Calculated properties

SnMoO$_{4}$ (space group P2$_{1}$3), +3% biaxial strain in the (001) plane by DFT (PBEsol) (remark: without LO-TO splitting) => top optical phonon 916 cm-1; vs measured: SnMoO4 (P213): highest zone-centre phonon 911 cm⁻¹ (nanostructure, Raman)
PtSn$_{2}$Zr$_{2}$S$_{10}$ (space group P$\bar{3}$m1) by rVV10 (remark: without LO-TO splitting) => top optical phonon 340 cm-1
SnCuF$_{6}$ (space group P$\bar{1}$), -4.5% uniaxial strain along [010], other dimensions held by DFT (r2SCAN) (remark: without LO-TO splitting) => top optical phonon 613 cm-1
CuAg$_{2}$SbTe$_{4}$ (space group I$\bar{4}$2m), +2% uniaxial strain along [100] by DFT (LDA) (remark: without LO-TO splitting) => top optical phonon 185 cm-1